Calculated properties

| crystal | space group | case | theory | E_vac − E_F [eV] | experimental value |
|---|---|---|---|---|---|
| Hf1 S1 Se1 | - | neutral selenium vacancy (VSe) (site 1 of 3) in a sheet, 27 atoms per supercell | SCAN | 4.90 | - |
| Co1 Si1 Ti1(100) surface | Pnma | 6.1 Å thin film | r²SCAN | 4.71 | - |
| Pt1 Sn4(001) surface | Ccce | 9.6 Å thin film | PBE | 4.24 | Pt1 Sn4 (orthorhombic Pt1 Sn4, Ccce): work function 4.7 eV (film, (010) face, photoemission secondary electron cut-off) |
| Rh2 Si2 Th1(100) surface | I4/mmm | 8.1 Å thin film | r2SCAN+SOC | 4.11 | - |
| C54 titanium disilicide(010) surface | Fddd | 10.2 Å thin film | PBE | 4.60 | TiSi2 (Fddd): work function 3.95 eV |
| Ge1 Ni2 Si1(100) surface | P21 | 9.3 Å thin film | r2SCAN+rVV10 | 4.75 | - |
| C1 Hf1 N2 Ti2(110) surface | I4/mmm | 8.8 Å thin film | r²SCAN | 2.93 | - |
| TaAl12 | Im-3 | (001) surface, 7.7 Å film | PBE | 4.17 | - |